Computed values

rutile GeO2 in P42/mnm, +1.5% biaxial strain in the (100) plane / optB86b-vdW / mean atomic volume 9.7 Å³ per atom [experiment: unstrained GeO2 (P42/mnm): volume = 9.22 Å³/atom (diffraction)]